DFT results

Q: What does PET-OMat-S (machine-learned potential) give for La3YAl4O12 (#229) (pressurized to 3 GPa) (remark: without LO-TO splitting)?
A: The top optical phonon is 754 cm-1.

Task: estimate the PBE result for Ru5Rh (#187) (remark: doubtful: it includes the strain energy of another functional's geometry).
Answer: energy of formation 0.01 eV/atom

Task: estimate the MACE-MPA-0 (machine-learned potential) result for HfZrO4 (#14).
Answer: energy relative to the Pmmn structure -11.00 meV/atom

Q: What does PBE give for L12 Fe3Ga (#221) (FM)?
A: The volume is 12.4 Å³/atom.
Measurements on Fe3Ga (Pm-3m) find a volume of 12.45 Å³/atom (diffraction).

Q: What does LAK give for Pb4SnSe5 (#139) (+2% (001) biaxial strain, out-of-plane dimension fixed)?
A: The computed smallest direct gap is 0.828 eV.

Q: What does LDA give for Ge3Br2I4 (#164) (+2% equibiaxial strain in (0001))?
A: The volume is 32.0 Å³/atom.

Task: estimate the WC result for Hg2Sn2SeTe3 (#123).
Answer: density of states within about 0.2 eV of the Fermi level 0.339 states/eV per atom

Task: estimate the GFN1-xTB (tight binding) result for GeSi3 (P-4m2).
Answer: elastic constant C44 51.82 GPa

Q: What does HSE06@PBE give for LaTaO4 (#115)?
A: The computed smallest direct gap is 4.512 eV.

Task: estimate the PBEsol result for Ba3ZrTi2O9 (P4/mmm) (+3% biaxial strain in the (100) plane, other dimensions held) (remark: doubtful).
Answer: hole mass (harmonic mean over directions) 1.347 m_e and energy relative to the unstrained cell 28.10 meV/atom

Task: estimate the optB88-vdW result for PbTiO2S (P4/mmm) (remark: doubtful: it includes the strain energy of another functional's geometry).
Answer: energy of formation -2.02 eV/atom

Q: What does PBEsol give for an atomically thin sheet of NbMoS4?
A: The work function is 6.06 eV.

Q: What does LAK give for In3GaAs2Bi2 (#115) (at the lattice parameters of In3GaAs2Sb2)?
A: The computed band gap is 0.00 eV.

Q: What does GW (G₀W₀@PBEsol) give for In2SeS (#156) (pressurized to 6 GPa)?
A: The computed band gap is 1.35 eV.

Task: estimate the PBEsol result for Na2Ag2SeTe (P4mm).
Answer: shear modulus (Hill average) 15.07 GPa, Young's modulus (Hill average) 39.79 GPa, elastic constant C11 67.38 GPa, elastic constant C12 14.60 GPa, elastic constant C13 27.69 GPa and elastic constant C33 57.77 GPa

Q: What does LDA give for YBi2O4Cl (#123) (+1.5% equibiaxial strain in (110))?
A: The volume is 16.4 Å³/atom.
In experiments on unstrained YBi2O4Cl (P4/mmm), the volume is 16.46 Å³/atom (diffraction).